formula	space group	case	theory	remark	result	observed
cubic perovskite CsPbBr3	-	uniaxial [110] strain of +1%	PET-MAD-S 1.6 (machine-learned potential)	-	ΔE vs. the undeformed cell 0.206 meV/atom; σ_uniaxial (tensile > 0) 0.159 GPa	-
NiAu2	No. 63	-	MACE-MPA-0 (machine-learned potential)	-	polycrystalline transverse sound velocity 1.470 km/s; Debye temperature from elastic wave velocities 197.5 K	-
ZnNi5	No. 65	-	DFT-LDA	-	net magnetic moment μ 0.30 μB/atom	-
B2O3-I	-	initial structure: P31	DFT-LDA	doubtful: it includes the strain energy of another functional's geometry	enthalpy of formation -2.74 eV per atom	formation enthalpy = -2.637 eV/atom (hexagonal)
chalcopyrite CuBSe2	-	-	DFT-LDA	-	cell volume per atom 16.1 Å³/atom	-
CuMoO4-III	P-1	+2% biaxial strain in the (001) plane	DFT (PBEsol)	doubtful	cell volume per atom 11.1 Å³/atom	unstrained CuMoO4 (P-1): volume = 11.13 Å³/atom (diffraction)
Ca2MnBiO6	No. 12	uniaxial [010] strain of -2.4%	hybrid DFT (HSE06)	-	net magnetic moment μ 0.36 μB/atom	-
Li2CaAg2P2	No. 166	-2.4% biaxial (10-10) strain at constant perpendicular cell length	hybrid DFT (HSE06)	-	density of states N(E) averaged over approximately EF ± 0.2 eV 0.044 states/eV per atom	-